Computed values

Compound; Case; Functional; Remark; Highest-frequency Γ mode without LO–TO splitting [cm-1]; measured
hexagonal diamond Si; ε = +2.4% along [11̄00], all other strain components zero; modified Tersoff (force field); without LO-TO splitting; 608; unstrained Si (4-layer polytype, P63/mmc): highest zone-centre phonon = 516 cm⁻¹ (powder, Raman at room temperature)